First-principles data

## orthorhombic ordered Mg0.5Zn0.5WN2 (Imm2)
GW (G0W0@r2SCAN) results
computed band gap: 1.1 eV

## BaNiSi, (001) slab, ca. 8 Å thick, in the ordered crystal's own setting, outermost Si sites occupied by Ga
hybrid DFT (HSE06) results
computed band gap: 0.0 eV

## orthorhombic HgS (Pmn2_1), (100) surface plane, t_film = 3.8 Å
DFT (r2SCAN) results
computed band gap: 1.3 eV
experiment: bulk HgS (α, P3121): band gap 2.03 eV (direct)

## hexagonal Pd2Bi (P-62m)
HSEsol results
computed band gap: 0.0 eV
experiment: Pd2Bi (phase not stated): band gap 0 eV (a metal, no gap)

## tetragonal PdS (P4_2/mmc), (101) surface plane, t_film = 9.1 Å
DFT (LDA) results
computed band gap: 0.3 eV
experiment: bulk PdS (P42/m): band gap 1.6 eV

## KGaPo2 (I4/mcm), (101) surface, 5.5 Å film
DFT-PBEsol results
computed band gap: 1.3 eV

## tetragonal Ti3Cu2 (I4/mmm)
DFT (LDA) results
computed band gap: 0.0 eV

## monoclinic LaSbO4 (C2/c), (001) surface plane, t_film = 10.2 Å
DFT-PBEsol results
computed band gap: 2.0 eV

## tetragonal ordered Hg0.4Zn0.6S0.8Se0.2 (I-4m2), (100) surface plane, t_film = 7.9 Å
hybrid DFT (HSE06) results
computed band gap: 2.2 eV

## HfTaSi, (100) film, about 11 Å thick (on the ordered crystal's own axes)
DFT (r2SCAN) results
computed band gap: 0.0 eV

## rhombohedral PbCdSTe (R3m)
HSE06@PBE results
computed band gap: 0.7 eV

## orthorhombic ordered Ti2Ta0.5Nb0.5P (Amm2)
rev-vdW-DF2 results
computed band gap: 0.0 eV

## hexagonal Ti3Nb3GeSi2 (P-62m), (10-10) surface plane, t_film = 17.7 Å
DFT-PBEsol results
computed band gap: 0.0 eV

## orthorhombic TiWSi (Pnma), (001) surface plane, t_film = 8.0 Å
TM results
computed band gap: 0.0 eV

## orthorhombic SnO2 (Pnma), (100) surface plane, t_film = 9.2 Å
HISS results
computed band gap: 2.7 eV
experiment: bulk SnO2 (rutile, P42/mnm): band gap 3.7 eV (0 K)

## HfPdNiAl (P-3m1), (11-20) surface, 10.4 Å film
hybrid DFT (HSE06) results
computed band gap: 0.0 eV

## orthorhombic BaCuMnSe3 (Cmcm), (110) surface plane, t_film = 7.6 Å
DFT-PBEsol results
computed band gap: 0.0 eV

## hexagonal TaRh3 (P6_3/mmc), (0001) surface plane, t_film = 11.0 Å
HISS results
computed band gap: 0.0 eV

## orthorhombic CaZn2Sb2 (Amm2), (010) surface plane, t_film = 12.9 Å
DFT (LDA) results
computed band gap: 0.0 eV
experiment: bulk CaZn2Sb2 (P-3m1): band gap 0.26 eV (polycrystal, thermal gap from the Seebeck maximum)

## orthorhombic BeZnTe2 (Pna2_1), (010) surface plane, t_film = 4.1 Å
rSCAN results
computed band gap: 3.0 eV

## ordered SrMg0.5Zn0.5, (110) slab, ca. 14 Å thick, in the ordered crystal's own setting, outermost Zn sites occupied by Ag
hybrid DFT (HSE06) results
computed band gap: 0.0 eV

## monoclinic ordered Pb2CdTe1.5Se1.5 (C2)
hybrid DFT (HSE06) results
computed band gap: 0.8 eV

## cubic RaTe (Fm-3m), (001) surface plane, t_film = 10.7 Å
LAK results
computed band gap: 2.3 eV

## Pd4Au3Sn2 (C2/m), (010) surface, 4.1 Å film
HISS results
computed band gap: 0.0 eV